Calculated properties

## Cd₃Be₂Se₅ (space group Imm2)
WC results
remark: doubtful: it includes the strain energy of another functional's geometry
formation enthalpy: -0.61 eV per atom

## Zr2MoGe6 (space group C222)
GGA-PBEsol results
formation enthalpy: -0.49 eV per atom

## V9O17 (space group P-1), +1.5% biaxial strain in the (001) plane
HSE results
net magnetic moment μ: 0.42 μB/atom

## Cu₂Cr₃SbSe₈ (space group R3̄m), 120-degree spin ordering
GGA-PBEsol results
mean NN distance: 2.429 Å

## Sc₄Sb₂PTe (space group P4/mmm)
r2SCAN+SOC results
DOS within ~0.2 eV of EF: 0.265 states/eV per atom

## La2YMn4Sn4 (space group Immm)
HISS results
remark: not the ground state
net magnetic moment μ: 1.61 μB/atom

## alpha-CF₄ (space group C2/c)
r2SCAN+D3(BJ)-ATM results
mean atomic volume: 12.7 A^3/atom
measured: volume 13.28 Å³/atom (diffraction)

## Ba₂RuZnO₆ (space group Fm3̄m)
DFT-LDA results
remark: not the ground state
net magnetic moment μ: 0.18 μB/atom